Computed values

When wurtzite GaSb is calculated with r2SCAN meta-GGA, the volume per atom is 28.8 Å³/atom.

When cubic TiW (Pm3̄m) (-1% biaxial strain in the (001) plane) is calculated with EAM (force field), the volume per atom is 16.4 Å³/atom.

We ran SevenNet-0 (machine-learned potential) on orthorhombic Ta₂W₂CN₃ (Imm2) and found that its volume per atom is 10.8 Å³/atom.

When rhombohedral SnSi₇ (R3) (at 4.5 GPa) is calculated with PET-OMat-S (machine-learned potential), the volume per atom is 18.8 Å³/atom.

When rhombohedral Pb₂ZrTiO₆ (R3m) (+1% biaxial strain in the (0001) plane) is calculated with r2SCAN meta-GGA, the volume per atom is 13.7 Å³/atom.

We ran PET-OMat-S (machine-learned potential) on orthorhombic MoGa₄ (Immm) (at 2 GPa) and found that its volume per atom is 17.3 Å³/atom.

We ran MACE-MPA-0 (machine-learned potential) on rhombohedral AgGaOS (R3m) and found that its volume per atom is 14.8 Å³/atom.

When zinc blende BN (at 4.5 GPa) is calculated with r2SCAN meta-GGA, the volume per atom is 5.8 Å³/atom. When BN (F-43m) at ambient pressure is measured, the volume is 5.91 Å³/atom (diffraction).

When orthorhombic Ir₇Pt (Cmmm) (+2.4% biaxial strain in the (010) plane) is calculated with r2SCAN meta-GGA, the volume per atom is 14.8 Å³/atom.

When monoclinic Ge₃SiO₈ (C2/m) is calculated with rev-vdW-DF2, the volume per atom is 9.1 Å³/atom.

When Ag2In2SSe3 (C2) is calculated with PET-MAD-S 1.6 (machine-learned potential), the volume per atom is 26.8 Å³/atom.

We ran PET-OMat-S (machine-learned potential) on CeY (R-3m) and found that its volume per atom is 30.9 Å³/atom.

When trigonal Hg₂Zn₂S₃Se (P3m1) is calculated with DFT-LDA, the volume per atom is 22.3 Å³/atom.

When trigonal TiSiC₂ (P3m1) is calculated with PET-MAD-S 1.6 (machine-learned potential), the volume per atom is 11.7 Å³/atom.

When rhombohedral Rb₂TlCr₃F₁₂ (R3̄m) is calculated with PBE+U, the volume per atom is 17.2 Å³/atom.

We ran MACE-MPA-0 (machine-learned potential) on monoclinic Sr₂ScTaO₆ (C2/c) (+1.5% biaxial strain in the (001) plane) and found that its volume per atom is 13.7 Å³/atom.